Relaxed structures from a DFT study of P on F's site in YOF (R-3m)

They can include metastable forms and reference structures, such as a clean host or a free molecule. Learned potentials proposed many of the starting structures, and made any amorphous part.

A periodic cell (F21O22PY22, charge +4), relaxed in r2SCAN with forces of up to 0.22 eV/Å left:
66
Lattice="7.5924 -6.5752 0 -7.5924 -2.1917 6.2998 -1.8981 -7.6711 -6.2998" pbc="T T T"
F 0.013 -8.782 -5.664
Y 1.916 -9.867 -4.604
Y -1.853 -9.843 -4.596
Y 3.767 -13.124 -4.55
O 0.043 -10.959 -4.081
O -1.925 -7.655 -4.068
O 3.808 -10.952 -4.016
O 1.797 -7.695 -4.045
O -0.167 -13.198 -2.453
O -1.866 -9.851 -2.357
O 1.88 -9.864 -2.302
O 5.662 -9.767 -2.322
O -3.841 -6.575 -2.31
O -0.027 -6.547 -2.334
O -5.654 -9.807 -2.226
Y -0.012 -10.98 -1.854
Y -1.923 -7.64 -1.865
Y 1.851 -7.666 -1.808
Y -5.757 -7.628 -1.78
Y 0.041 -4.386 -1.761
Y 3.744 -10.977 -1.749
Y -3.747 -10.89 -1.724
Y -1.903 -14.079 -1.505
Y 5.547 -7.778 -1.46
F -7.755 -8.822 -0.773
F -0.073 -8.741 -0.763
F 1.824 -12.082 -0.744
F -5.614 -12.041 -0.709
F 1.913 -5.488 -0.741
F 0.008 -2.127 -0.748
F -1.884 -11.991 -0.639
F 3.735 -8.784 -0.606
F -3.61 -8.655 -0.582
F -1.924 -5.578 -0.642
F -5.795 -7.714 0.611
F -3.833 -4.361 0.65
F 3.816 -4.387 0.613
F -1.891 -14.161 0.726
F 0.013 -11.041 0.656
F 5.679 -7.678 0.727
F 1.921 -7.606 0.671
F -0.01 -4.457 0.74
F -3.714 -10.898 0.784
Y 0.431 -9.033 1.338
Y 2.001 -5.392 1.587
Y -7.643 -8.772 1.708
Y -4.047 -8.788 1.652
Y -5.672 -5.564 1.725
Y -2.013 -5.251 1.66
Y -1.91 -12.1 1.757
Y 3.847 -8.711 1.8
O -0.556 -7.043 1.917
O -1.786 -9.271 1.971
O -3.759 -6.622 2.142
O 2.031 -9.938 2.336
O -7.604 -6.56 2.302
O 3.774 -6.532 2.271
O -1.897 -3.19 2.288
P -1.425 -7.985 2.908
O -0.186 -8.682 3.741
O -3.82 -8.903 3.963
O -5.608 -5.538 3.989
O -1.802 -5.379 3.954
Y -3.676 -6.645 4.468
Y -5.566 -3.372 4.607
F -1.839 -7.694 5.692

A periodic cell (F21O22PY22, charge +1, atomic moments summing to 0.7 μB), relaxed in r2SCAN with forces of up to 0.20 eV/Å left:
66
Lattice="7.5924 -6.5752 0 -7.5924 -2.1917 6.2998 -1.8981 -7.6711 -6.2998" pbc="T T T"
F -0.013 -8.815 -5.643
Y 3.727 -13.142 -4.602
Y -1.867 -9.892 -4.582
Y 1.909 -9.886 -4.586
O 3.822 -10.997 -4.06
O -1.963 -7.672 -4.127
O 0.004 -10.965 -4.011
O 1.759 -7.712 -4.001
O 1.967 -9.902 -2.392
O 5.678 -9.686 -2.439
O -0.008 -13.148 -2.279
O -5.702 -9.868 -2.287
O -1.849 -9.815 -2.288
O -0.041 -6.646 -2.287
O -3.854 -6.541 -2.327
Y -1.981 -7.624 -1.932
Y 0.037 -10.957 -1.758
Y 3.799 -10.931 -1.762
Y -3.775 -10.918 -1.701
Y -5.723 -7.672 -1.745
Y 1.874 -7.724 -1.721
Y -0.026 -4.404 -1.733
Y 5.692 -7.632 -1.632
F -1.906 -5.448 -0.756
F -5.645 -12.049 -0.667
F -1.872 -11.994 -0.678
F -7.615 -8.789 -0.685
F -3.954 -8.822 -0.747
F 3.792 -8.812 -0.673
F 1.858 -5.504 -0.712
F 1.864 -11.982 -0.633
F 0.454 -9.064 -0.575
F -0.065 -2.238 -0.647
F -1.9 -14.216 0.636
F 5.658 -7.669 0.642
P -1.849 -7.98 0.723
F -5.781 -7.63 0.683
F 2.019 -7.614 0.727
F -3.729 -4.41 0.694
F -0.028 -4.413 0.712
F 3.763 -4.399 0.67
F -3.752 -10.904 0.817
F -0.058 -10.961 0.964
Y -1.898 -12.155 1.656
Y -7.657 -8.792 1.71
Y 1.891 -5.467 1.743
Y 0.36 -8.761 1.779
Y 3.871 -8.77 1.754
Y -4.104 -8.693 1.797
Y -5.72 -5.481 1.768
Y -1.929 -5.41 1.818
O -1.893 -9.211 1.86
O 2.073 -9.928 2.336
O -7.629 -6.651 2.326
O 0.033 -6.57 2.337
O 3.796 -6.573 2.304
O -1.853 -3.245 2.34
O -3.883 -6.535 2.392
O -3.802 -8.827 4.006
O 0.012 -8.844 4.007
O -1.896 -5.465 4.039
O -5.746 -5.485 4.068
Y -3.826 -6.573 4.593
Y 0.003 -6.584 4.552
Y -5.658 -3.319 4.613
F -1.907 -7.658 5.603

A periodic cell (F21O22PY22, charge +3, atomic moments summing to 0.8 μB), relaxed in r2SCAN with forces of up to 0.11 eV/Å left:
66
Lattice="7.5924 -6.5752 0 -7.5924 -2.1917 6.2998 -1.8981 -7.6711 -6.2998" pbc="T T T"
F 0.027 -8.733 -5.677
Y 3.791 -13.14 -4.572
Y -1.886 -9.808 -4.645
Y 1.921 -9.83 -4.614
O 0.03 -10.935 -4.123
O -1.892 -7.649 -4.08
O 3.769 -10.959 -4.007
O 1.894 -7.664 -4.008
O -0.176 -13.174 -2.483
O -1.879 -9.846 -2.415
O 1.864 -9.857 -2.311
O -5.683 -9.779 -2.257
O -3.828 -6.618 -2.328
O -0.006 -6.567 -2.316
O 3.738 -6.634 -2.251
O 5.65 -9.897 -2.231
Y -0.019 -10.951 -1.888
Y -1.901 -7.646 -1.864
Y 3.726 -11.004 -1.756
Y 1.855 -7.672 -1.757
Y -5.764 -7.622 -1.785
Y -3.768 -10.826 -1.732
Y 5.562 -7.769 -1.678
Y 0.026 -4.403 -1.746
Y -1.865 -13.97 -1.388
F 1.845 -12.112 -0.808
F -0.107 -8.8 -0.754
F 0.014 -2.085 -0.807
F -5.671 -12.031 -0.739
F -7.692 -8.726 -0.715
F 1.889 -5.479 -0.708
F -1.893 -11.899 -0.62
F 3.714 -8.757 -0.648
F -1.937 -5.612 -0.633
F -3.464 -8.661 -0.504
F 0.096 -11.177 0.566
F -5.676 -7.729 0.627
F 5.671 -7.642 0.621
F -3.866 -4.373 0.619
F 3.831 -4.377 0.603
F -3.818 -10.943 0.696
F -1.876 -14.174 0.805
F 1.772 -7.638 0.763
F -0.03 -4.47 0.761
Y 0.226 -9.194 1.395
O -0.876 -7.222 1.648
Y 2.014 -5.378 1.576
Y -2.059 -5.205 1.643
Y -7.567 -8.769 1.722
Y 3.789 -8.681 1.727
Y -5.654 -5.606 1.726
Y -1.919 -12.087 1.803
Y -3.822 -8.829 1.768
O -1.797 -9.911 2.203
O -3.728 -6.601 2.217
O 3.77 -6.519 2.248
O -1.942 -3.127 2.235
O 1.999 -9.97 2.301
O -7.574 -6.572 2.328
P -1.253 -7.684 3.122
O 0.015 -8.557 3.681
O -5.63 -5.525 4.003
O -1.827 -5.269 3.952
Y -3.712 -6.577 4.516
Y -5.592 -3.334 4.564
F -1.783 -7.639 5.674

A periodic cell (F21O22PY22, charge +5, atomic moments summing to 0.8 μB), relaxed in r2SCAN with forces of up to 0.11 eV/Å left:
66
Lattice="7.5924 -6.5752 0 -7.5924 -2.1917 6.2998 -1.8981 -7.6711 -6.2998" pbc="T T T"
F 0.058 -8.802 -5.633
Y 1.927 -9.879 -4.571
Y -1.836 -9.84 -4.572
Y 3.779 -13.13 -4.534
O 0.048 -10.965 -4.055
O 3.818 -10.957 -3.997
O -1.911 -7.662 -4.043
O 1.808 -7.688 -4.01
O -0.17 -13.222 -2.452
O -1.858 -9.861 -2.342
O 1.897 -9.857 -2.29
O 5.679 -9.746 -2.319
O -3.835 -6.572 -2.296
O -0.008 -6.547 -2.31
O -5.633 -9.822 -2.214
Y -0.001 -10.985 -1.843
Y 1.882 -7.66 -1.802
Y -5.74 -7.631 -1.778
Y -1.914 -7.644 -1.848
Y 0.041 -4.392 -1.759
Y 3.75 -10.974 -1.743
Y -3.72 -10.904 -1.728
Y -1.888 -14.096 -1.464
Y 5.575 -7.784 -1.405
F -7.793 -8.895 -0.798
F -0.037 -8.748 -0.79
F 1.971 -5.508 -0.758
F 0.047 -2.065 -0.775
F -5.558 -12.085 -0.724
F 1.819 -12.081 -0.729
F -1.93 -5.529 -0.67
F -1.898 -12.001 -0.638
F -3.636 -8.681 -0.624
F 3.721 -8.73 -0.597
F -5.831 -7.717 0.6
F 3.818 -4.372 0.639
F 0.001 -11.046 0.68
F 1.899 -7.587 0.703
F 0.008 -4.44 0.716
F -3.879 -4.325 0.672
F -1.88 -14.183 0.757
F -3.728 -10.916 0.781
F 5.701 -7.691 0.774
Y 0.426 -9.033 1.305
Y -4.095 -8.803 1.58
Y 2.014 -5.383 1.601
Y -2.029 -5.211 1.604
Y -7.649 -8.778 1.736
Y -5.678 -5.568 1.728
Y -1.914 -12.119 1.761
Y 3.845 -8.7 1.823
O -0.668 -7.047 1.804
O -1.838 -9.235 1.875
O -3.705 -6.657 2.121
O -7.592 -6.557 2.312
O 3.778 -6.534 2.28
O -1.893 -3.2 2.312
O 1.976 -9.911 2.392
P -1.527 -7.96 2.753
O -0.423 -8.542 3.723
O -3.676 -8.856 3.895
O -1.78 -5.513 3.893
O -5.587 -5.551 3.982
Y -3.713 -6.619 4.53
Y -5.493 -3.404 4.656
F -1.866 -7.684 5.693

A periodic cell (F43O44PY44, charge +4), relaxed in r2SCAN:
132
Lattice="-1.8981 -1.0959 12.5995 -11.3886 2.1917 -6.2998 3.7962 -10.9587 -6.2998" pbc="T T T"
O -7.588 -8.763 -10.326
O -5.69 -7.66 -8.578
O -7.591 -4.422 -8.539
Y -7.607 -8.751 -8.136
Y -3.759 -8.73 -8.092
Y -5.677 -5.478 -8.002
F -3.79 -6.573 -6.966
F -9.512 -3.192 -7.049
F -1.937 -9.856 -6.94
F -7.613 -6.745 -6.863
F -9.513 -5.384 -5.657
F -7.609 -2.088 -5.669
F 0.026 -8.787 -5.617
F -3.766 -8.705 -5.598
F -1.884 -5.484 -5.603
F -9.525 1.074 -5.554
F -5.704 -5.599 -5.464
Y -1.773 -9.876 -4.561
Y 1.921 -9.854 -4.602
Y 0.025 -6.608 -4.575
Y -3.679 -6.489 -4.627
Y -7.732 -6.323 -4.601
Y -9.555 -3.226 -4.601
Y -5.695 -3.236 -4.55
Y -7.602 0.01 -4.536
O -6.239 -8.114 -4.368
O -1.887 -7.67 -4.015
O 1.916 -7.67 -4.024
O -3.773 -4.371 -4.011
O -7.636 -4.245 -4.026
O -9.522 -1.084 -4.02
O -5.736 -1.082 -3.975
P -7.097 -9.049 -3.377
O -5.849 -9.738 -2.562
O -3.946 -6.634 -2.402
O -1.877 -9.865 -2.278
O 1.905 -9.848 -2.323
O -0.013 -6.596 -2.297
O -7.496 -6.462 -2.318
O -9.53 -3.276 -2.311
O -5.693 -3.275 -2.28
O -1.898 -3.294 -2.284
O -11.414 0.002 -2.291
O -7.632 0.021 -2.264
O -3.839 0.01 -2.255
Y -9.425 -7.695 -1.782
Y -1.905 -7.686 -1.755
Y 1.882 -7.674 -1.758
Y -0.037 -4.414 -1.755
Y -9.527 -1.123 -1.795
Y 0.037 -10.937 -1.726
Y -3.808 -4.352 -1.732
Y -7.616 -4.296 -1.716
Y -5.72 -1.081 -1.691
Y -1.981 -1.114 -1.692
Y -5.696 -7.478 -1.444
F -3.939 -8.833 -0.753
F -1.969 -5.527 -0.758
F 0.007 -8.765 -0.683
F -9.447 -5.493 -0.704
F -7.625 -2.17 -0.657
F -3.806 -2.213 -0.671
F -9.564 1.126 -0.734
F -7.512 -8.792 -0.591
F -5.664 -5.417 -0.61
F -0.035 -2.248 -0.626
F -1.964 -7.706 0.63
F -0.073 -10.976 0.674
F -9.441 -7.675 0.66
F -7.561 -4.387 0.715
F -3.777 -4.38 0.708
F -0.062 -4.407 0.665
F -9.513 -1.188 0.705
F -5.676 -1.134 0.703
F -1.907 -1.106 0.698
F -5.668 -7.611 0.759
Y -9.052 0.827 1.349
Y -0.047 -8.746 1.706
Y -9.46 -5.522 1.742
Y -1.917 -5.482 1.737
Y -11.395 -2.348 1.68
Y -3.771 -8.767 1.762
Y -7.59 -8.736 1.784
Y -5.654 -5.459 1.827
Y -7.523 -2.316 1.782
Y -3.774 -2.199 1.77
Y -0.057 -2.214 1.765
O -11.271 0.639 1.994
O 1.911 -9.854 2.179
O -1.896 -9.858 2.305
O -5.686 -9.845 2.277
O -7.564 -6.56 2.338
O -3.781 -6.581 2.323
O -0.028 -6.591 2.271
O -9.495 -3.333 2.316
O -1.914 -3.306 2.33
O -7.456 -0.094 2.324
O -3.761 -0.004 2.304
O -5.647 -3.294 2.37
O -11.417 -2.04 3.904
O -3.771 -8.768 4.016
O 0.063 -8.805 3.978
O -1.881 -5.484 4.021
O -5.665 -5.474 4.079
O -7.585 -2.231 4.056
O -3.744 -2.162 4.09
Y 0.009 -6.612 4.542
Y -1.864 -9.866 4.573
Y -3.757 -6.577 4.58
Y -9.489 -3.304 4.569
Y -5.65 -3.297 4.641
Y -1.882 -3.31 4.59
Y -7.495 -0.062 4.604
Y -11.552 -0.091 4.842
F -9.509 -0.928 5.539
F 0.045 -10.966 5.595
F -1.867 -7.693 5.615
F -0.016 -4.377 5.64
F -5.718 -1.087 5.614
F -7.611 -4.442 5.674
F -3.727 -4.36 5.689
F -1.721 -0.956 5.773
F 0.027 -6.591 6.976
F -5.719 -3.277 7
F -7.598 -0.004 6.985
F -1.804 -3.209 7.152
Y -2.168 -1.086 8.024
Y -3.796 -4.378 8.055
Y -5.776 -1.088 8.065
O -1.886 -5.521 8.577
O -3.912 -2.203 8.615
O -1.945 -1.211 10.308

A periodic cell (F43O44PY44, charge +5, atomic moments summing to 0.8 μB), relaxed in r2SCAN:
132
Lattice="-1.8981 -1.0959 12.5995 -11.3886 2.1917 -6.2998 3.7962 -10.9587 -6.2998" pbc="T T T"
O -7.587 -8.761 -10.338
O -5.693 -7.66 -8.585
O -7.586 -4.416 -8.55
Y -7.605 -8.75 -8.15
Y -3.764 -8.725 -8.096
Y -5.673 -5.478 -8.012
F -9.508 -3.184 -7.059
F -3.787 -6.571 -6.971
F -1.956 -9.846 -6.935
F -7.621 -6.721 -6.895
F -9.531 -5.37 -5.667
F -7.609 -2.054 -5.687
F 0.036 -8.802 -5.636
F -3.799 -8.687 -5.578
F -1.879 -5.477 -5.611
F -5.697 -5.599 -5.462
F -9.514 1.069 -5.545
Y -7.742 -6.267 -4.664
Y -1.779 -9.878 -4.562
Y 1.918 -9.855 -4.606
Y 0.029 -6.613 -4.589
Y -3.661 -6.471 -4.637
Y -9.567 -3.21 -4.615
Y -5.687 -3.225 -4.552
O -6.347 -8.093 -4.477
Y -7.604 0.012 -4.523
O -1.879 -7.677 -4.031
O 1.917 -7.667 -4.033
O -3.77 -4.362 -4.009
O -7.638 -4.226 -4.024
O -9.529 -1.082 -4.022
O -5.735 -1.083 -3.965
P -7.216 -8.997 -3.536
O -6.111 -9.594 -2.569
O -7.484 -6.574 -2.379
O -3.944 -6.643 -2.411
O -1.855 -9.874 -2.28
O 1.911 -9.846 -2.341
O -0.013 -6.595 -2.306
O -9.53 -3.28 -2.324
O -5.699 -3.279 -2.277
O -1.895 -3.287 -2.283
O -11.421 0.005 -2.297
O -7.636 0.02 -2.262
O -3.838 0.011 -2.241
Y -1.893 -7.688 -1.772
Y 1.883 -7.67 -1.777
Y -0.034 -4.416 -1.765
Y -9.535 -1.125 -1.802
Y 0.058 -10.942 -1.745
Y -9.472 -7.657 -1.749
Y -7.616 -4.3 -1.726
Y -3.807 -4.349 -1.735
Y -5.729 -1.083 -1.686
Y -1.974 -1.116 -1.692
Y -5.68 -7.483 -1.426
F -3.984 -8.894 -0.804
F -1.97 -5.533 -0.768
F 0.018 -8.764 -0.692
F -9.418 -5.504 -0.739
F -7.638 -2.183 -0.663
F -3.8 -2.199 -0.681
F -9.561 1.122 -0.746
F -7.548 -8.766 -0.604
F -5.696 -5.422 -0.631
F -0.048 -2.208 -0.646
F -1.981 -7.729 0.606
F -0.062 -4.386 0.646
F -0.089 -10.951 0.671
F -9.462 -7.661 0.654
F -7.567 -4.382 0.709
F -3.791 -4.383 0.684
F -9.533 -1.171 0.712
F -5.708 -1.121 0.715
F -1.909 -1.097 0.687
F -5.659 -7.621 0.763
Y -9.069 0.836 1.332
Y -0.06 -8.734 1.684
Y -9.454 -5.518 1.74
Y -1.927 -5.476 1.721
Y -11.399 -2.371 1.665
Y -3.775 -8.769 1.765
Y -7.59 -8.735 1.778
Y -5.657 -5.457 1.817
Y -7.527 -2.316 1.787
Y -3.779 -2.2 1.761
Y -0.064 -2.21 1.762
O -11.343 0.7 1.884
O 1.975 -9.889 2.152
O -0.04 -6.588 2.248
O -1.893 -9.854 2.307
O -5.687 -9.845 2.276
O -7.563 -6.562 2.327
O -3.78 -6.581 2.312
O -9.493 -3.329 2.31
O -1.919 -3.305 2.314
O -3.766 -0.005 2.292
O -5.649 -3.296 2.361
O -7.513 -0.063 2.368
O -11.41 -2.031 3.892
O -3.774 -8.769 4.009
O 0.067 -8.799 3.951
O -1.884 -5.484 4.006
O -5.663 -5.478 4.068
O -7.567 -2.25 4.061
O -3.746 -2.168 4.073
Y 0 -6.596 4.525
Y -1.878 -9.86 4.569
Y -3.756 -6.577 4.569
Y -9.482 -3.31 4.562
Y -5.639 -3.313 4.639
Y -1.887 -3.315 4.571
Y -7.423 -0.106 4.645
Y -11.53 -0.103 4.867
F -9.477 -0.854 5.493
F 0.079 -10.984 5.553
F -1.862 -7.694 5.603
F -0.019 -4.382 5.629
F -5.683 -1.106 5.628
F -7.61 -4.453 5.683
F -3.729 -4.361 5.684
F -1.754 -0.958 5.733
F 0.042 -6.6 6.957
F -5.713 -3.272 7.008
F -7.581 -0.016 7.002
F -1.816 -3.217 7.141
Y -2.221 -1.101 7.955
Y -3.795 -4.381 8.053
Y -5.786 -1.087 8.084
O -1.885 -5.527 8.57
O -3.915 -2.199 8.639
O -1.813 -1.151 10.236

A periodic cell (F21O22PY22, charge +4), relaxed in r2SCAN with forces of up to 0.18 eV/Å left:
66
Lattice="7.5924 -6.5752 0 -7.5924 -2.1917 6.2998 -1.8981 -7.6711 -6.2998" pbc="T T T"
F -0.015 -8.746 -5.704
Y 1.888 -9.9 -4.574
Y -1.821 -9.771 -4.616
Y 3.809 -13.128 -4.531
O 3.798 -10.961 -4.024
O 0.033 -10.937 -4.048
O 1.749 -7.763 -4.03
O -1.901 -7.628 -4.017
O -0.175 -13.223 -2.49
O 5.694 -9.681 -2.435
O 1.879 -9.868 -2.265
O -5.648 -9.791 -2.269
O -1.86 -9.822 -2.344
O -3.81 -6.532 -2.257
O 0.006 -6.544 -2.318
Y -0.044 -10.975 -1.818
Y -3.747 -10.887 -1.767
Y 3.795 -10.9 -1.777
Y 1.856 -7.674 -1.753
Y -5.741 -7.618 -1.781
Y -1.893 -7.629 -1.812
Y 0.064 -4.364 -1.826
Y 5.729 -7.615 -1.651
F -5.62 -12.053 -0.679
F -1.863 -12.053 -0.697
F 1.714 -12.09 -0.715
F -7.568 -8.671 -0.673
F -1.83 -5.417 -0.725
F 1.927 -5.44 -0.725
F 0.066 -2.272 -0.749
F 3.805 -8.766 -0.623
F -3.659 -8.699 -0.617
F -0.094 -8.707 -0.616
F 5.764 -7.616 0.61
F -3.83 -4.544 0.634
F 3.799 -4.366 0.645
F -1.901 -14.227 0.661
F -3.7 -10.962 0.737
F -5.631 -7.619 0.745
F 1.88 -7.563 0.74
F 0.07 -4.424 0.746
F -0.054 -10.949 0.803
Y -4.105 -8.968 1.596
Y 0.357 -8.928 1.6
Y -5.754 -5.484 1.637
Y 2.008 -5.381 1.624
Y -1.885 -5.068 1.552
Y -1.911 -12.176 1.663
Y -7.639 -8.772 1.702
Y 3.859 -8.634 1.729
O -3.158 -6.927 2.032
O -0.626 -6.922 2.012
O -1.873 -9.124 2.051
O 2.106 -9.934 2.24
O -7.601 -6.577 2.249
O -1.87 -3.074 2.239
O 3.821 -6.501 2.272
P -1.883 -7.649 2.745
O -5.51 -5.58 3.838
O -3.864 -8.832 3.916
O 0.148 -8.819 3.922
O -1.869 -5.338 3.873
Y -5.579 -3.321 4.547
Y -3.705 -6.585 4.634
Y -0.026 -6.599 4.637
F -1.887 -7.623 5.724

A periodic cell (F43O44PY44, charge +4), relaxed in r2SCAN with forces of up to 0.12 eV/Å left:
132
Lattice="-1.8981 -1.0959 12.5995 -11.3886 2.1917 -6.2998 3.7962 -10.9587 -6.2998" pbc="T T T"
O -7.587 -8.756 -10.312
O -5.695 -7.673 -8.559
O -7.589 -4.415 -8.542
Y -7.596 -8.764 -8.104
Y -3.778 -8.739 -8.037
Y -5.669 -5.471 -8.026
F -3.789 -6.574 -6.971
F -9.496 -3.228 -7.008
F -1.941 -9.829 -6.936
F -7.589 -6.68 -6.889
F 0.034 -8.783 -5.628
F -1.857 -5.503 -5.638
F -7.605 -2.095 -5.646
F -9.496 1.109 -5.617
F -3.831 -8.702 -5.508
F -9.541 -5.501 -5.545
F -5.645 -5.546 -5.495
Y -7.601 -6.151 -4.677
Y -1.785 -9.884 -4.566
Y 1.912 -9.859 -4.576
Y 0.041 -6.616 -4.569
Y -3.65 -6.505 -4.642
Y -9.556 -3.172 -4.588
Y -5.668 -3.176 -4.55
Y -7.621 0.024 -4.547
O -6.325 -8.032 -4.263
O -8.844 -8.028 -4.249
O -1.862 -7.663 -4.031
O 1.922 -7.68 -4.007
O -3.777 -4.38 -4.014
O -7.613 -4.146 -4.03
O -9.528 -1.056 -4.008
O -5.735 -1.048 -3.964
P -7.579 -8.751 -3.538
O -3.963 -6.681 -2.456
O -5.574 -9.915 -2.386
O -7.586 -6.429 -2.386
O -1.866 -9.852 -2.291
O 1.909 -9.854 -2.295
O 0.004 -6.579 -2.292
O -9.52 -3.257 -2.303
O -5.693 -3.261 -2.27
O -1.89 -3.315 -2.287
O -11.409 0.011 -2.299
O -3.831 0.032 -2.255
O -7.644 0.029 -2.244
Y -1.918 -7.679 -1.78
Y 1.886 -7.667 -1.759
Y -0.011 -4.372 -1.763
Y 0.023 -10.941 -1.743
Y -3.831 -4.393 -1.74
Y -7.603 -4.3 -1.705
Y -9.529 -1.08 -1.748
Y -5.723 -1.07 -1.68
Y -1.959 -1.129 -1.701
Y -9.44 -7.686 -1.625
Y -5.735 -7.693 -1.618
F -1.984 -5.532 -0.765
F -3.811 -8.748 -0.686
F -0.007 -8.749 -0.693
F -9.481 -5.496 -0.686
F -5.68 -5.51 -0.69
F -3.785 -2.222 -0.699
F 0.031 -2.171 -0.695
F -7.584 -8.764 -0.558
F -7.652 -2.15 -0.623
F -9.607 1.136 -0.58
F -0.054 -4.362 0.638
F -9.467 -7.664 0.682
F -5.695 -7.667 0.682
F -1.93 -7.651 0.664
F -7.557 -4.403 0.684
F -3.802 -4.384 0.677
F -5.627 -1.135 0.669
F -1.898 -1.087 0.671
F 0.045 -10.856 0.8
F -9.577 -1.121 0.811
Y -0.164 -8.653 1.641
Y -9.13 0.88 1.638
Y -3.827 -8.751 1.744
Y -1.934 -5.445 1.712
Y -11.367 -2.391 1.667
Y -3.784 -2.195 1.743
Y -0.034 -2.177 1.72
Y -7.578 -8.757 1.794
Y -9.454 -5.518 1.764
Y -5.667 -5.481 1.757
Y -7.516 -2.299 1.775
O -11.383 0.746 2.064
O -5.698 -9.849 2.313
O -1.933 -9.821 2.285
O -7.563 -6.575 2.327
O -3.794 -6.575 2.295
O -0.041 -6.538 2.26
O -9.469 -3.349 2.312
O -5.65 -3.311 2.334
O -1.904 -3.283 2.294
O -7.397 -0.127 2.289
O -3.755 -0.005 2.308
O 0.181 -8.85 3.831
O -11.383 -2.015 3.86
O -3.784 -8.764 4.023
O -5.665 -5.475 4.046
O -1.882 -5.48 3.997
O -7.568 -2.231 4.065
O -3.76 -2.173 4.053
Y 0.028 -6.59 4.515
Y -1.885 -3.307 4.542
Y -1.872 -9.86 4.551
Y -3.763 -6.573 4.551
Y -9.474 -3.276 4.58
Y -5.655 -3.299 4.615
Y -7.527 -0.032 4.602
Y -11.385 0.045 4.677
F 0.043 -10.925 5.608
F -1.794 -7.713 5.555
F -0.006 -4.392 5.622
F -9.521 -1.05 5.601
F -7.622 -4.45 5.669
F -3.735 -4.358 5.677
F -5.628 -1.047 5.674
F -1.799 -1.033 5.717
F 0.033 -6.607 6.973
F -5.752 -3.277 6.968
F -7.623 0.007 6.983
F -1.798 -3.289 7.119
Y -2.248 -1.286 7.939
Y -3.813 -4.441 8.048
Y -5.804 -1.062 8.062
O -1.882 -5.533 8.574
O -3.992 -2.279 8.589
O -2.001 -1.149 10.222

A periodic cell (F21O22PY22, charge +5, net moment 1 μB), relaxed in HSE06 with forces of up to 0.10 eV/Å left:
66
Lattice="7.5924 -6.5752 0 -7.5924 -2.1917 6.2998 -1.8981 -7.6711 -6.2998" pbc="T T T"
F 0.059 -8.805 -5.635
Y 1.932 -9.871 -4.564
Y -1.836 -9.842 -4.57
Y 3.779 -13.136 -4.533
O 0.058 -10.957 -4.054
O 3.814 -10.969 -3.994
O -1.909 -7.664 -4.043
O 1.812 -7.683 -4.011
O -0.168 -13.211 -2.456
O -1.853 -9.861 -2.35
O 1.899 -9.855 -2.297
O 5.67 -9.753 -2.322
O -3.833 -6.578 -2.307
O -0.009 -6.549 -2.317
O -5.624 -9.821 -2.217
Y 0.004 -10.982 -1.853
Y -1.913 -7.646 -1.856
Y 3.746 -10.983 -1.752
Y 1.886 -7.655 -1.813
Y -5.739 -7.63 -1.787
Y 0.042 -4.394 -1.764
Y -3.714 -10.909 -1.742
Y -1.885 -14.086 -1.467
Y 5.563 -7.793 -1.407
F -7.803 -8.897 -0.815
F -0.028 -8.745 -0.779
F 1.975 -5.511 -0.76
F 0.044 -2.06 -0.792
F -5.556 -12.085 -0.735
F 1.817 -12.085 -0.736
F -1.932 -5.537 -0.665
F -1.893 -12.007 -0.642
F -3.626 -8.683 -0.619
F 3.724 -8.734 -0.598
F -5.826 -7.716 0.606
F 3.82 -4.369 0.642
F -1.878 -14.183 0.749
F -0.003 -11.03 0.696
F 1.889 -7.584 0.719
F 0.009 -4.445 0.73
F -3.874 -4.331 0.682
F -3.722 -10.914 0.793
F 5.693 -7.698 0.763
Y 0.419 -9.023 1.312
Y -4.09 -8.797 1.585
Y 2.029 -5.373 1.606
Y -2.033 -5.217 1.612
Y -7.644 -8.781 1.741
Y -5.682 -5.559 1.743
Y -1.918 -12.136 1.772
Y 3.84 -8.702 1.836
O -0.688 -7.045 1.802
O -1.847 -9.22 1.872
O -3.717 -6.652 2.133
O -7.594 -6.565 2.318
O 3.785 -6.534 2.284
O -1.897 -3.202 2.311
O 1.967 -9.901 2.396
P -1.535 -7.957 2.753
O -0.444 -8.528 3.733
O -3.676 -8.858 3.894
O -1.779 -5.516 3.894
O -5.582 -5.553 3.983
Y -3.707 -6.629 4.515
Y -5.483 -3.407 4.653
F -1.864 -7.688 5.693

A periodic cell (F21O22PY22, charge +4), relaxed in HSE06 with forces of up to 0.13 eV/Å left:
66
Lattice="7.5924 -6.5752 0 -7.5924 -2.1917 6.2998 -1.8981 -7.6711 -6.2998" pbc="T T T"
F -0.018 -8.748 -5.702
Y 1.888 -9.897 -4.566
Y -1.822 -9.771 -4.61
Y 3.809 -13.128 -4.524
O 3.796 -10.964 -4.016
O 0.038 -10.935 -4.045
O 1.756 -7.76 -4.032
O -1.9 -7.628 -4.016
O -0.181 -13.228 -2.504
O -1.858 -9.822 -2.353
O 5.693 -9.671 -2.45
O 1.877 -9.868 -2.272
O -5.646 -9.789 -2.277
O -3.81 -6.531 -2.267
O 0.006 -6.546 -2.327
Y -0.047 -10.975 -1.828
Y -3.743 -10.884 -1.779
Y 3.791 -10.899 -1.782
Y 1.856 -7.674 -1.764
Y -5.739 -7.618 -1.788
Y -1.894 -7.63 -1.821
Y 0.067 -4.37 -1.833
Y 5.726 -7.613 -1.65
F 0.068 -2.279 -0.759
F -5.619 -12.052 -0.686
F -1.864 -12.055 -0.702
F 1.705 -12.093 -0.721
F -7.567 -8.67 -0.678
F -1.83 -5.417 -0.726
F 1.93 -5.439 -0.729
F 3.805 -8.769 -0.622
F -3.65 -8.699 -0.613
F -0.094 -8.701 -0.613
F 5.762 -7.614 0.613
F -3.83 -4.555 0.646
F 3.805 -4.361 0.65
F -1.9 -14.233 0.665
F -3.694 -10.955 0.751
F -0.066 -10.94 0.818
F -5.624 -7.614 0.761
F 1.873 -7.56 0.754
F 0.067 -4.432 0.762
Y -4.101 -8.965 1.601
Y 0.353 -8.924 1.608
Y -5.769 -5.474 1.64
Y 2.023 -5.371 1.624
Y -1.887 -5.072 1.559
Y -1.914 -12.196 1.666
Y -7.637 -8.775 1.709
Y 3.861 -8.633 1.737
O -3.149 -6.933 2.04
O -0.635 -6.927 2.021
O -1.873 -9.111 2.06
O 2.098 -9.927 2.241
O -1.871 -3.079 2.235
O -7.602 -6.58 2.253
O 3.823 -6.502 2.276
P -1.884 -7.648 2.754
O -5.502 -5.586 3.825
O -3.864 -8.833 3.908
O 0.146 -8.821 3.914
O -1.87 -5.337 3.867
Y -5.576 -3.32 4.537
Y -3.701 -6.59 4.634
Y -0.028 -6.601 4.633
F -1.885 -7.623 5.72
